Computed values

According to PET-OMAD-S (machine-learned potential), YSc2AlN4 [Cm] (Cm order with 46% unlike pairs) has a relative energy taking the Cm atomic ordering with 54% unlike-species pairs as zero of 24.46 meV per atom. At the DFT-PBE level, Ge3Si3N8 [Pm] (+2% uniaxial strain along [001], other dimensions held) shows an average electron effective mass of 0.35 mₑ. According to DFT-PBEsol, rutile SnO2 has a lowest optical phonon frequency at Γ (imaginary shown as negative) of 102.8 cm^-1. At the DFT-PBEsol level, ordered PbS0.2Te0.8 [I4/mmm] (at a pressure of 3 GPa) shows a change in cell volume of -5.536 %. According to DFT-PBEsol, In2Ga3NAs4 [R3m] has a mean atomic volume of 22.5 Å^3/atom. At the DFT-PBEsol level, alpha-Li3Sb shows a mean atomic volume of 19.4 Å^3/atom. As measured, it has a volume of 19.88 Å³/atom (diffraction). According to DFT (LDA), Ga3AlO6 [R-3] (remark: doubtful: it includes the strain energy of another functional's geometry) has an E_f of -2.52 eV atom⁻¹. According to DFT-PBEsol, Li2MgPb [P63/mmc] has a bulk modulus K of 29 GPa. At the DFT-PBE level, hexagonal NiSe (+1% (0001) biaxial strain) shows a mean atomic volume of 15.7 Å^3/atom. Experimentally, unstrained NiSe (P63/mmc) has a volume of 15.55 Å³/atom (diffraction). According to SevenNet-l3i5 (machine-learned potential), LiCuCl2 [P4/mmm] has a lowest optical phonon frequency at Γ (imaginary shown as negative) of -30.65 cm^-1. At the DFT-PBEsol level, MnFe2CoNi8 [C2/m] (remark: doubtful: it includes the strain energy of another functional's geometry) shows an E_f of -0.06 eV atom⁻¹. At the DFT-PBE level, CaMg2As2 [P-3m1] shows a lattice parameter a of 4.378 Å, a lattice parameter c of 7.146 Å, a theoretical density of 3.340 g cm⁻³ and an average nearest-neighbour interatomic distance of 2.749 Å. Experiment gives it a = 4.34, c = 7.13 Å (Al2CaSi2 type, X-ray diffraction) and a density of 3.4 g/cm³ (Al2CaSi2 type, X-ray density). According to r²SCAN+rVV10, SnMgSe2 [P4mm] has a mean atomic volume of 27.5 Å^3/atom. According to DFT (r2SCAN), NaCu4CrF12 [Cmmm] has a magnetic moment of 0.39 μB/atom. At the DFT-PBE level, chalcopyrite MgSiN2 [I-42d] (+2.25% biaxial strain in the (001) plane) (remark: without LO-TO splitting) shows a top zone-centre optical mode of 842 cm^-1. When unstrained MgSiN2 (wurtzite-derived orthorhombic, Pna21) is measured, the highest zone-centre phonon is 1026 cm⁻¹ (powder, Raman). At the DFT-PBEsol level, ordered W0.5Mo0.5Ge0.75Si1.25 [Pm] (under uniaxial strain of +2% in the [010] direction) shows a longest W–neighbour distance in the first coordination sphere of 2.703 Å and a mean transverse normal strain of -0.271 %.